compound; symmetry; case; theory; cell volume per atom [Å3/atom]; expt.
cubic PbCsCl3; Pm-3m, cubic; +0.8% biaxial strain in the (111) plane; DFT (PBEsol); 36; unstrained PbCsCl3 (Pm-3m): volume 35.22 Å³/atom (diffraction)
Ga3Al5As8; P3m1; P3m1 order with 12% unlike pairs; MACE-MPA-0+D3(BJ) (machine-learned potential); 23; -